Simulation summary

Crystal & Space group & Case & Method & Calculated band gap [eV] & experiment \\
\hline
Sn$_{3}$SiO$_{8}$ & #148 & biaxially strained by +2.4% in the (0001) plane & HSE06@PBE & 2.5 & - \\
GeSiO4 & P21 & +1.5% uniaxial strain along [100], other dimensions held & r2SCAN & 5.2 & - \\
barium indium tantalate (Ba$_{2}$InTaO$_{6}$) & #123 & biaxially strained by -0.5% in the (110) plane & LAK & 1.1 & - \\
rock-salt yttrium monoselenide & - & at 4 GPa & PBEsol & 0.0 & YSe (Fm-3m) at ambient pressure: band gap = 0 eV (a metal, no gap) \\
MgHgZnS$_{3}$ & #156 & biaxially strained by -1.6% in the (0001) plane & PBEsol & 0.9 & - \\
GaAl2P2Sb & P3m1 & - & r2SCAN & 0.3 & - \\
W$_{3}$Ag & #10 & biaxially strained by +2% in the (010) plane & r2SCAN & 0.0 & - \\
1T-platinum(IV) selenide & #164 & ε$_{biax}$ = -4.5% in the (0001) plane, all other strains zero & LDA+SOC & 0.0 & PtSe2 (1T, P-3m1): band gap = 0.62 eV (film, bilayer, scanning tunneling spectroscopy) \\
hafnium(IV) selenide (HfSe$_{2}$) & #205 & - & HSE06 & 0.6 & HfSe2 (CdI2-type layered hexagonal, P-3m1): band gap = 1.22 eV (single crystal, 300 K, optical absorption) \\
carborundum (SiC) & #156 & biaxially strained by +3% in the (10$\bar{1}$0) plane & PBE+D3(BJ) & 1.6 & unstrained SiC (4H, P63mc): band gap = 3.23 eV (approximate) \\
InAl$_{2}$P$_{3}$ & #25 & - & HSE06@PBE & 2.2 & - \\
CsCNS & #62 & +2.4% [010]/[001] shear strain & HSE06@PBE & 5.4 & - \\
HfSSe & P3m1 & +0.5% biaxial strain in the (0001) plane & GW (G0W0 from PBE) & 1.4 & - \\
PbAl$_{2}$HfO$_{6}$ & #123 & at 6 GPa & GW (G0W0 from PBE) & 3.4 & - \\
Cs$_{2}$Pb$_{2}$Cl$_{3}$Br$_{3}$ & #8 & ε$_{biax}$ = +1.6% in the (100) plane, all other strains zero & HSE06@PBE & 2.3 & unstrained CsPbBr1.5Cl1.5 (alloy, Pnma): band gap = 2.72 eV \\
H$_{2}$TaNbO$_{6}$ & #146 & - & HSE06@PBE & 4.1 & - \\
Ga2AlN3 & P3m1 & at 9 GPa & PBEsol & 2.6 & Ga2AlN3 (alloy, P63mc): band gap = 4.09 eV (film, photoluminescence peak) \\
beta-plumbous fluoride & - & ε$_{biax}$ = +3% in the (111) plane, all other strains zero & GW (G0W0 from PBE) & 6.2 & unstrained PbF2 (Fm-3m): band gap = 5.84 eV (298 K, reflectance) \\
CaCdO$_{2}$ & #123 & constrained to the CaCuO$_{2}$ lattice & PBEsol & 0.0 & unstrained Cd0.5Ca0.5O (alloy, Fm-3m): optical gap = 2.83 eV \\
AlGa$_{3}$O$_{6}$ & #8 & - & PBE0@PBE & 5.2 & Al0.5Ga1.5O3 (alloy, monoclinic beta, C2/m): band gap = 5.15 eV (film, XPS energy loss onset) \\
Mg$_{2}$GeSiO$_{6}$ & #146 & - & HSE06@PBE & 6.7 & - \\
PbGe$_{5}$ & #4 & biaxially strained by -1% in the (001) plane & LDA & 0.0 & - \\
Ga$_{2}$AlPAs$_{2}$ & #156 & +1.2% uniaxial deformation along [0001] & GW (G0W0 from LDA) & 1.1 & - \\
Zn$_{4}$SSe$_{3}$ & #6 & - & r2SCAN & 2.1 & - \\